First-principles data

Task: estimate the r²SCAN result for Fe2BiSb3F16 [Cm].
Answer: calculated band gap E_g 1.09 eV

Q: What does r²SCAN give for Y at the Sc position in ScZr4N4 [I4/m] (substitution level 1/4)?
A: The unit cell dimension a is 7.307 Å, the cell length c is 4.571 Å, the average of the 4 shortest interatomic distances from the doping site is 2.384 Å and the per-atom volume change ΔV/V_0 is 1.157 %.

Q: What does GGA-PBEsol give for the (001) surface of CoPSe [P213] (13.8 Å thick film)?
A: The electron affinity is 4.84 eV.

Q: What does optPBE-vdW give for Y substituting for Zr in MgZrNb2O8 [P2] (1 in 4)?
A: The calculated widest gap in the density of states around E_F is 3.392 eV and the calculated highest occupied to lowest unoccupied eigenvalue gap is 0.000 eV.

Task: estimate the N12 result for the neutral Pb vacancy (site 6 of 7) in Pb7S4Se3 [Cm] (42-atom supercell, referenced to the pure elements) (remark: doubtful: it includes the strain energy of another functional's geometry).
Answer: ΔE_f 2.07 eV

Q: What does SOGGA give for Na5AuBr4 [C2/m] (remark: doubtful)?
A: The m_e* is 0.66 m_e.

Experimentally, Cd0.25Zn0.75O (alloy, P63mc) has a band gap of 2.46 eV (film, near-band-edge luminescence).
Task: estimate the DFT-LDA result for ordered Cd0.25Zn0.75O [P21].
Answer: calculated widest gap in the density of states around E_F 0.494 eV and calculated highest occupied to lowest unoccupied eigenvalue gap 0.494 eV

Q: What does vdW-DF2 give for Ti at the Sc position in ScBiSe3 [R3m] (25% Ti doping)?
A: The net spin magnetization integrated over the cell is 0.998 μ_B and the highest spin magnetic moment among all atomic sites is 0.763 μ_B.

Task: estimate the optB88-vdW result for the (010) surface of Tl2PdClBr3 [Amm2] (10.1 Å thick film).
Answer: electron affinity 4.21 eV

Task: estimate the rev-vdW-DF2 result for CaRuIrSi2 [I-4m2].
Answer: density of electronic states g(E) within roughly 0.2 eV on either side of the Fermi level 0.480 states/eV per atom

Q: What does DFT-LDA give for the (10-10) surface of Sc6PtTe2 [P-62m] (6.7 Å thick film) (remark: doubtful: it includes the strain energy of another functional's geometry)?
A: The surface energy γ is 1.13 J/m².

Q: What does r²SCAN give for Ti2VSi6 [C222]?
A: The density of electronic states g(E) within roughly 0.4 eV on either side of the Fermi level is 0.346 states/eV per atom.